First-principles data

Calculations on cobalt aluminum germanide (Co5Al4Ge) [P4/mmm] with GGA-PBEsol yield an incompressibility of 193 GPa.
With r²SCAN, we obtain for Pb3Zn2O8 [C2/m] an incompressibility of 114 GPa.
With r2SCAN+U, we obtain for CeVO4F [Pnma] an incompressibility of 90 GPa.
Calculations on thulium silver telluride (TmAgTe2) [P3m1] with r²SCAN yield an incompressibility of 48 GPa.
Calculations on cesium hafnium oxide (Cs2HfO3) [Cmcm] with r²SCAN yield an incompressibility of 48 GPa.
With r²SCAN, we obtain for barium copper phosphide (BaCu8P4) [I4/m] an incompressibility of 102 GPa.
With r²SCAN, we obtain for ilmenite-type CoTiO3 an incompressibility of 197 GPa.
Calculations on aluminum silicide (Al8Si) [I4/mmm] with r²SCAN yield an incompressibility of 93 GPa.
Calculations on titanium tin nitride (Ti3SnN) [Cmcm] with r²SCAN yield an incompressibility of 147 GPa.
Calculations on MoRuBe intermetallic [Ima2] with r2SCAN+rVV10 yield an incompressibility of 269 GPa.
Calculations on Tm2CoIn8 intermetallic [P4/mmm] with GGA-PBEsol yield an incompressibility of 73 GPa.
With r2SCAN+U, we obtain for BaCuO2 [P4/mmm] an incompressibility of 111 GPa. In experiments on BaCuO2 (Im-3m), the bulk modulus is 114 GPa.
Calculations on cobalt antimonide (CoSb3) [Im-3] with r2SCAN+rVV10 yield an incompressibility of 96 GPa. Experimentally, it has a bulk modulus of 82 GPa (skutterudite, 298 K, 95% dense).
Calculations on PbInIO6 [P312] with r²SCAN yield an incompressibility of 95 GPa.
With r2SCAN+rVV10, we obtain for magnesium zirconium nitride (Mg4ZrN4) [P-1] an incompressibility of 116 GPa.
With r²SCAN, we obtain for La2ZnNiO6 [R-3] an incompressibility of 175 GPa.
Calculations on silver rhodium fluoride (Ag6RhF12) [R-3] with r²SCAN yield an incompressibility of 65 GPa.
With r²SCAN, we obtain for niobium oxide (Nb2O3) [C2/c] an incompressibility of 232 GPa.
With r2SCAN+rVV10, we obtain for α-BaZn2As2 [Pnma] an incompressibility of 62 GPa.
Calculations on NdScBr3 [C2/m] with r2SCAN+rVV10 yield an incompressibility of 22 GPa.
Calculations on calcium platinum germanide (CaPtGe3) [I4mm] with r²SCAN yield an incompressibility of 93 GPa.
Calculations on Ga2S3 [R-3c] with r²SCAN yield an incompressibility of 97 GPa. When Ga2S3 (Cc) is measured, the bulk modulus is 47 GPa (powder, high-pressure X-ray diffraction).
With r²SCAN, we obtain for lanthanum copper telluride (LaCuTe2) [P2_1/c] an incompressibility of 50 GPa.
Calculations on BaIrGa3 intermetallic [Imma] with r²SCAN yield an incompressibility of 85 GPa.